| crystal | space group | system | functional | remark | result | lab value |
|---|---|---|---|---|---|---|
| Sn6C5Ge | Cm | - | PBEsol | - | density of states N(E) averaged over approximately EF ± 0.4 eV 0.086 states/eV per atom | - |
| NbMoN2 | P-3m1 | - | PET-OMAD-S (machine-learned potential) | - | bulk modulus B0 330 GPa | - |
| WReS3Te | - | sheet | r²SCAN | doubtful | WF 4.3 eV | - |
| rock-salt AlAs | Fm-3m | - | rSCAN | - | volume per atom 18 Å³/atom | AlAs (F-43m): volume 22.67 Å³/atom (diffraction) |
| HfZrTi2S8 | C222 | - | PBEsol | without LO-TO splitting | ω_max(Γ) 442 1/cm | - |
| Mg2Zn2S3Se | P3m1 | (10-10) biaxial strain, ε = +0.8% | revPBE+SOC | - | me* 0.21 m_e | - |
| MoTaC2 | P-3m1 | - | PBE | - | density of states N(E) averaged over approximately EF ± 0.2 eV 0.584 states/eV per atom; ⟨vF⟩ 3.829 10⁵ m/s | - |
| ZnSnN2 | P-6m2 | - | LDA | - | density of states N(E) averaged over approximately EF ± 0.2 eV 0.224 states/eV per atom | - |
| Pb4S3Se | P2/c | - | RPBE | doubtful: it includes the strain energy of another functional's geometry | ΔE relative to the I4/mmm configuration -2.476 meV atom⁻¹ | - |
| Ti3NbN4 | P4/mmm | +2.4% uniaxial strain along [110] | PBE | - | volume per atom 10 Å³/atom | - |
| TaS2 | - | sheet | PET-MAD-S 1.6 (machine-learned potential) | without LO-TO splitting | ω_max(Γ) 367 1/cm | - |
| WMoS4 | - | sheet, -1.5% biaxial strain in its plane | SevenNet-l3i5 (machine-learned potential) | - | strain energy Es 7.215 meV atom⁻¹; mean in-plane 2D stress (positive = tensile) -2.708 N/m | - |